Computed values

Crystal, Symmetry, Case, Method, Remark, Result, measured
rock salt BrRb, #225, -, SevenNet-0 (machine-learned potential), -, volume 43 Å³/atom, volume 40.65 Å³/atom (diffraction)
AlAs2B, #25, -, rSCAN, -, hole mass (harmonic mean over directions) 0.487 m_e, -
ordered Sn0.25Ge0.75O2, #12, under uniaxial strain of +0.5% in the [001] direction, PET-OMat-S+D3(BJ) (machine-learned potential), -, "energy relative to the unstrained cell 0.156 meV/atom; uniaxial stress, positive in tension 0.981 GPa", -
Cu2O, Pn-3m, +4.5% shear strain between [001] and [110], GW (G₀W₀@PBEsol), -, computed smallest direct gap 1.224 eV, "unstrained Cu2O (cubic, Pn-3m): band gap 2.17 eV (298 K)"
LiPS4Zn, #82, -, DFT (PBE), -, static dielectric constant 8, -
Co2CuNi, #25, applied [100]–[001] shear of +1.12%, DFT (PBE), -, mean distance to the nearest neighbour 2.473 Å; shortest distance from Ni to its first shell of neighbours 2.480 Å; longest distance from Ni to its first shell of neighbours 2.518 Å, -
Al2As3GaInSb, #1, -, SevenNet-l3i5 (machine-learned potential), -, formation energy -0.3 eV/atom, -
SnSi3O8, Immm, -, SevenNet-l3i5 (machine-learned potential), -, bulk modulus 229 GPa, -
FeB-type SiTi, -, -, DFT (PBE), without LO-TO splitting, highest zone-center phonon 449 cm-1, -
zinc blende SZn, #216, applied [001]–[110] shear of +3.6%, r2SCAN meta-GGA, -, lowest optical phonon at the zone centre (negative if imaginary) 269.0 cm⁻¹; mean electronic relative permittivity 5.440; long-wavelength refractive index (mean over directions) 2.332, "unstrained SZn (zincblende, F-43m): electronic permittivity 5; unstrained SZn (β, F-43m): refractive index 2.3 (300 K)"
NaCl-type BaS, -, -, PBE+D3(BJ), -, formation energy -2.3 eV/atom, "formation enthalpy -460 kJ/mol (298 K, tabulated standard enthalpy)"
RuSiTa, #46, (001) in-plane biaxial strain of -1%, DFT (PBEsol), -, "density of states within about 0.4 eV of the Fermi level 0.679 states/eV per atom; energy relative to the unstrained cell 3.833 meV/atom; mean in-plane stress, positive in tension -4.094 GPa", -
Ba4SrZr5O15, Cmmm, +0.75% biaxial strain in the (001) plane, DFT (PBE), -, volume 15 Å³/atom, -
MgInAlO4, Imma, +1% uniaxial strain along [001], BLYP, -, computed smallest direct gap 2.376 eV, -
BiSSbTe2, -, "ultrathin sheet, under an in-plane biaxial strain of -1%", PBE+SOC, -, ionization potential 5.0 eV, -
CdO3Zn2, #156, -, DFT (PBE), -, lattice constant a 3.357 Å; lattice constant c 8.414 Å; density 5.886 g/cm³; mean distance to the nearest neighbour 2.019 Å, -
TiCoAl2, Fm-3m, at 4.5 GPa, r2SCAN meta-GGA, doubtful, largest spin moment on one atom 0.759 μB, -
ordered CdS0.25Se0.75, #156, -, DFT (PBEsol), without LO-TO splitting, highest zone-center phonon 272 cm-1, -
A-Gd2O3, -, (0001) in-plane biaxial strain of +1%, DFT (PBEsol), -, lattice constant a 3.743 Å; lattice constant c 5.766 Å; density 8.607 g/cm³; mean distance to the nearest neighbour 2.313 Å; shortest distance from O to its first shell of neighbours 2.244 Å; longest distance from O to its first shell of neighbours 2.589 Å, "unstrained Gd2O3 (cubic D5_3, Ia-3): density 7.407 g/cm³"
BiSbTe3, -, ultrathin sheet, WC, -, electron affinity 4.5 eV, -
CaGa4O7, #15, under uniaxial strain of -1% in the [001] direction, DFT (PBE), -, "energy relative to the unstrained cell 0.681 meV/atom; uniaxial stress, positive in tension -1.404 GPa", -
MnNiCl4, Cmmm, -, DFT (PBE), without LO-TO splitting, highest zone-center phonon 277 cm-1, -
B2CoFe3, #42, under uniaxial strain of +2.4% in the [010] direction, r2SCAN meta-GGA, -, density of states within about 0.2 eV of the Fermi level 0.516 states/eV per atom; spin polarisation near the Fermi level -58.56 %; largest spin moment on one atom 2.568 μB, -
4H-SiC, P63mc, -, r2SCAN meta-GGA, -, computed smallest direct gap 3.790 eV, "SiC (cubic, F-43m): smallest direct gap 6.0 eV (300 K)"
ordered WGe0.5Si1.5, #39, -, r2SCAN meta-GGA, -, density of states within about 0.4 eV of the Fermi level 0.116 states/eV per atom, -
As3Fe2Mn3Ru, #38, "+1.6% [100] uniaxial strain, lateral dimensions fixed", DFT (PBE), -, magnetic moment 1.4 μB/atom, -
ordered GeS0.75Se0.25, -, "ultrathin sheet, lattice fixed to that of Sn4S3Se", r2SCAN+rVV10, -, ionization potential 5.5 eV, -
ordered AgSe0.5Te0.5, #166, -, DFT (PBEsol), -, computed band gap 0.0 eV, -
ordered PbS0.5Se0.5, #166, "biaxially strained by +4.5% in the (0001) plane, cell otherwise fixed", DFT (PBEsol), -, lowest optical phonon at the zone centre (negative if imaginary) -54.41 cm⁻¹, -
CeGa2SbTi2, #99, -, DFT (PBEsol), -, density of states within about 0.2 eV of the Fermi level 1.658 states/eV per atom; spin polarisation near the Fermi level 44.09 %; largest spin moment on one atom 0.629 μB, -
O6PbSiTi2, #99, -, MACE-MPA-0 (machine-learned potential), -, volume 14 Å³/atom, -
ordered Mg0.5Zn0.5Se, #160, -, DFT (PBE), -, volume 25 Å³/atom, -